How well do first-principles methods describe NaNdP4O12 (P21/c)?

Density. Calculations give 3.4 g/cm³ with r2SCAN meta-GGA. Measurements give 3.45 g/cm³ and 3.43 g/cm³ (monoclinic, from lattice constants).

Volume. Calculations give 13.11 Å³/atom with r2SCAN meta-GGA. Experiment gives 12.98 Å³/atom (diffraction).